DFT results

PBE+U gives Mg2Ni9O13 [C2/m] a V/N of 9.5 A^3/atom.

PBE predicts that wurtzite HgS [P63mc] has a V/N of 27.1 A^3/atom. In experiments on HgS (F-43m), the volume is 25.05 Å³/atom (diffraction).

GFN1-xTB (tight binding) gives Co3Ni5Si8 [Pm, No. 6] (under uniaxial strain of -2% in the [001] direction) a V/N of 13.0 A^3/atom.

PET-OMat-S (machine-learned potential) gives BaCrO2 [P4/mmm] (-3% biaxial strain in the (001) plane) (remark: doubtful: it relaxed to a cell whose proportions differ from the given one's by over 8%) a V/N of 15.7 A^3/atom.

WC gives Mg3Se2Te [P3m1, No. 156] a V/N of 28.8 A^3/atom.

PBE predicts that 2H-metallic silver (initial structure: hcp) has a V/N of 17.8 A^3/atom. Measurements on Ag (P63/mmc) find a volume of 17.81 Å³/atom (diffraction).

LDA predicts that tsumoite (bismuth monotelluride) ((0001) plane strained biaxially by +2.4%) has a V/N of 33.9 A^3/atom. In the lab, unstrained BiTe (P-3m1) shows a volume of 33.94 Å³/atom (diffraction).

r2SCAN gives TaW2Ge3Si3 [I4mm, No. 107] a V/N of 14.6 A^3/atom.

PET-OMat-S (machine-learned potential) predicts that Ti6CN5 [C2/m] (-1.5% biaxial strain in the (001) plane) has a V/N of 9.5 A^3/atom.

r2SCAN predicts that Nb3VC3Si [P3m1, No. 156] has a V/N of 12.0 A^3/atom.

PET-OMAD-S (machine-learned potential) gives Cd4MgZnSe2Te4 [P3m1, No. 156] a V/N of 30.8 A^3/atom.

SevenNet-l3i5 (machine-learned potential) predicts that Li3Co2VO6 [C2/m, No. 12] has a V/N of 8.8 A^3/atom.

PET-OMAD-S (machine-learned potential) gives ordered CuIn0.5Ga0.5O2 [C2/m, No. 12] (under uniaxial strain of -2% in the [001] direction) a V/N of 12.2 A^3/atom.

optB88-vdW gives iridium a V/N of 14.6 A^3/atom. Experiment gives it a volume of 14.15 Å³/atom (diffraction).

r2SCAN gives SiSn [F-43m] a V/N of 27.4 A^3/atom.

BLYP predicts that titanium(IV) oxide [P42/nmc, No. 137] has a V/N of 10.7 A^3/atom. Measurements on TiO2 (P42/mnm) find a volume of 10.41 Å³/atom (diffraction).